## ordered Mg$_{0.5}$Zn$_{0.5}$O [P3m1]
PBE0@PBE results
calculated direct gap E$_{g}$,dir: 4.220 eV
experimental value: Mg0.5Zn0.5O (alloy, P63mc): band gap 4.5 eV (film)

## Pb$_{5}$NiHf [P4/mmm]
BLYP results
remark: doubtful: it includes the strain energy of another functional's geometry
formation energy per atom: 0.3 eV/atom

## ordered Hf$_{0.5}$Zr$_{0.5}$N [P$\bar{3}$m1], +0.75% uniaxial deformation along [11$\bar{2}$0]
LDA results
calculated band gap E$_{g}$: 0.0 eV

## ordered TiSi$_{0.5}$Ge$_{0.5}$ [C2/m], +1% biaxial strain parallel to (001)
GGA-PBE results
atomic volume: 16 Å³ per atom